DFT results

Within r²SCAN, CrYF₆ in R3̄ ((0001) in-plane biaxial strain of -4.5%) is found to have an average volume per atom of 15.4 Å³/atom.

As measured, unstrained MgTe (P63mc) has a volume of 33.00 Å³/atom (diffraction). Within r²SCAN, MgTe in F-43m (-1% uniaxial strain along [110]) is found to have an average volume per atom of 33.6 Å³/atom.

Experimentally, LuAlO3 (hexagonal) has a static permittivity of 10 (film, accumulation capacitance). Within r²SCAN, LuAP in Imma (remark: doubtful: two programs disagree under PBEsol) is found to have a total (electronic + ionic) dielectric constant of 29.0.

NaGeN in P63mc was studied in PET-OMat-S (machine-learned potential), where its lattice thermal conductivity at room temperature, averaged over x, y and z equals 14.56 W/m·K, its κL (⊥ c, 300 K) equals 20.16 W/m·K, its phonon thermal conductivity along the c-axis at room temperature equals 3.371 W/m·K and its mean phonon thermal conductivity κph at room temperature, excluding phonon-isotope scattering equals 15.88 W/m·K.

Within r2SCAN0, ZnCdMg₂Te₄ in Pmm2 is found to have a theoretical energy gap of 3.38 eV.

Within PET-OMat-S (machine-learned potential), Zn₄AgInLa₆ in I4/mmm (uniaxial strain ∥ [001]: +2.4%, transverse dimensions constant) is found to have a lowest ω_opt(Γ) (< 0 if imaginary) of 27.35 cm-1.

Ti₄Cu₂SbP₅ in Fmm2 was studied in HSE06 (remark: doubtful), where its ΔH_mix relative to CuTi₂Sb₃ (P4̄m2) and CuTi₂P₃ (P4̄m2) equals 75.06 meV atom⁻¹.

Within PBEsol, CoFe₂VTa₂ in C2/m is found to have an average volume per atom of 12.8 Å³/atom.

Zn₂HgCdS₄ in R3m (uniaxial strain ∥ [112̄0]: -4.5%, transverse dimensions constant) was studied in PBEsol (remark: without LO-TO splitting), where its highest phonon wavenumber at q = 0 (without LO–TO splitting) equals 352 cm-1.

ordered ZrIn₀.₅Al₀.₅ in P4/mmm ((100) in-plane biaxial strain of +1%) was studied in LDA, where its lowest ω_opt(Γ) (< 0 if imaginary) equals 100.7 cm-1.

Within PET-OMat-S (machine-learned potential), Al₂Co₃Cd in P4/mmm is found to have a ΔHf of -0.27 eV/atom.

Ga₂Na₂O₂SSe in Pm ((001) in-plane biaxial strain of -1%) was studied in r²SCAN, where its a-axis length equals 5.591 Å, its b-axis length equals 3.697 Å, its c equals 7.315 Å, its theoretical density equals 3.607 g/cm³, its mean distance to the closest neighbouring atom equals 2.092 Å and its shortest Na nearest-neighbour distance equals 2.336 Å.

Within SCAN, TiMoNiAl in F-43m is found to have a ΔHf of -0.29 eV/atom.

PdPtAl₂ in P4/mmm was studied in r²SCAN, where its average volume per atom equals 14.3 Å³/atom.

AuBa₂Sb in P4/mmm (fixed Sr₂AuSb cell) was studied in LDA, where its N(E) within ~0.2 eV of EF equals 0.347 states/eV per atom and its average Fermi velocity equals 5.149 10⁵ m/s.

Within r2SCAN+D3(BJ), BiSbOS₂ in P4/nmm is found to have a theoretical direct gap Eg,dir of 0.306 eV.